DFT results

1. ordered Ta0.5Nb1.5CoNi [Cm], (2+2) SL: hybrid DFT (HSE06) electronic density of states near the Fermi level (within about 0.4 eV) 0.493 states/eV per atom
2. AgGaSeS [P-4m2], (2+2) SL: DFT (r2SCAN) second-order elastic constant C44 22.81 GPa, VRH Poisson's ratio 0.358, v_L (polycrystal) 4.160 km/s, transverse acoustic velocity v_T in polycrystalline form 1.957 km/s, θ_D from elastic constants 230.3 K
3. SrMg2InO [P4/mmm]: WC electronic density of states near the Fermi level (within about 0.4 eV) 0.363 states/eV per atom
4. CoNiFeCu [Pmm2], (1+1) SL: DFT-LDA electronic density of states near the Fermi level (within about 0.4 eV) 0.951 states/eV per atom, spin polarization ratio near the Fermi energy -42.80 %, highest spin moment of any atom 2.458 μB
5. VMoGe4 [Cmmm], 1 + 1 superlattice: PET-MAD-S 1.6 (machine-learned potential) formation enthalpy -0.1 eV atom⁻¹
6. Ca2Pd4SnGeSi2 [P4mm], 2 + 2 superlattice: AM05 computed band gap 0.0 eV
7. ordered BaAg2ZnSi0.5Ge0.5 [Pmn2_1], (2+2) SL: DFT (PBEsol) volume 22 Å³ per atom
8. wurtzite InP [P6_3mc]: DFT (PBEsol) computed band gap 0.6 eV; vs experimental value: InP (P63mc): band gap = 1.42 eV (nanostructure, 300 K, photoluminescence)
9. Y2Co3RuSi4 [P-4m2]: hybrid DFT (HSE06) (remark: doubtful: it includes the strain energy of another functional's geometry) formation enthalpy -0.8 eV atom⁻¹
10. ReAuGa2 [Pmma]: hybrid DFT (HSE06) computed band gap 0.0 eV
11. Hg5ZnSeSTe4 [P3m1], 1 + 1 superlattice: DFT (r2SCAN) formation enthalpy -0.2 eV atom⁻¹
12. AlB2-type NbB2 [P6/mmm]: DFT (r2SCAN) ρ 6.871 g cm⁻³, mean nearest-neighbor separation 2.008 Å, length of lattice vector a 3.101 Å, c lattice constant 3.323 Å, Nb–neighbour distance averaged over the 12 closest atoms 2.443 Å; vs experimental value: density = 6.8 g/cm³ (hexagonal, 298 K), a = 3.089, c = 3.303 Å (AlB2 type (C32), ideal composition, X-ray diffraction)
13. Cu3Ni3Li2 [R-3m], (1+1) SL: LAK computed band gap 0.0 eV
14. CrSCl, nanosheet, 2L, θ = 180°, Cl atop Cr: r2SCAN+rVV10 total magnetic moment per atom 1.0 Bohr magnetons per atom
15. AgAlS2 [P3m1]: AFQMC cohesive energy (E_coh) 4.009 eV atom⁻¹
16. Mg3Cd3SeSTe4 [Cm], (2+2) SL: hybrid DFT (HSE06) computed band gap 2.0 eV